Computed values

Within r²SCAN+D3(BJ), CFN (space group Imm2) is found to have a mean electron mass of 0.77 m_e. Within r2SCAN meta-GGA, stannous sulfide (space group I4/mmm) is found to have a volume of 27.5 Å³/atom. Experimentally, SnS (Pnma) has a volume of 24.31 Å³/atom (diffraction). Within MEAM (force field), VNi5 (space group Cmmm) (remark: doubtful: it relaxed to a cell whose proportions differ from the given one's by over 8%) is found to have a lowest optical phonon at the zone centre (negative if imaginary) of 123.2 cm⁻¹. NbMoSeTe3 (space group P-6m2) (-0.75% uniaxial strain along [1-100]) was studied in r²SCAN+rVV10, where its calculated band gap equals 0.00 eV. C10H6As4Te4 (space group Fmmm) was studied in SCAN+rVV10, where its volume equals 19.1 Å³/atom. Mn7Ru (space group I4/mmm) (lattice parameters set to V7Ru values) was studied in DFT (PBEsol), where its net moment equals 1.26 μB/atom. Within DFT-LDA, ordered NiTe0.5Se1.5 (space group C2/m) (remark: doubtful: it includes the strain energy of another functional's geometry) is found to have an energy relative to the R-3m order of -57.70 meV/atom. Within GLLB-SC, SnO (space group Cmce) (at 2 GPa) is found to have a mean electron mass of 0.30 m_e. Ga4NP3 (space group P3m1) (under uniaxial strain of +2% in the [1-100] direction) was studied in DFT-LDA, where its volume equals 18.0 Å³/atom. Within SCAN, monoclinic gallium sesquioxide is found to have a calculated band gap of 2.83 eV. Experiment gives Ga2O3 (C2/m) a band gap of 4.9 eV (bulk). Within DFT (PBEsol), Li2CdSiSe2Te2 (space group Fmm2) (remark: doubtful) is found to have a static permittivity of 9.5. Within DFT-LDA, Y3MnAl3SiGe (space group P-6) (no spin) is found to have a density of states within about 0.4 eV of the Fermi level of 0.757 states/eV per atom.